DFT results

monoclinic In5AlP6 [No. 6], +2.25% equibiaxial strain in (010), other strain components zero | TASK | calculated smallest direct gap: 1.769 eV
triclinic In3AuO6 [No. 2], 2 GPa | GLLB-SC | calculated smallest direct gap: 3.040 eV
triclinic C4H8N2O2Se [No. 2], under biaxial strain of -1% in the (010) plane | HSE06+D3 | calculated smallest direct gap: 3.549 eV | mean in-plane stress, positive in tension: -0.197 GPa
wurtzite CdTe [No. 186] | DSH | calculated smallest direct gap: 1.696 eV; vs lab value: CdTe (P63mc): band gap = 1.47 eV (film, UV-Vis absorption)
orthorhombic InAl3AsSb3 [No. 38] | HSE | calculated smallest direct gap: 1.020 eV | median energy of the optical transitions: 4.246 eV
rhombohedral CaPb2Br6 [No. 166] | rVV10 | calculated smallest direct gap: 2.352 eV
monoclinic C8H4P2 [No. 14] | LDA | calculated smallest direct gap: 2.019 eV
rhombohedral In6WO12 [No. 148], under +1.8% shear between [1-100] and [0001] | PBE0@PBE | calculated smallest direct gap: 4.389 eV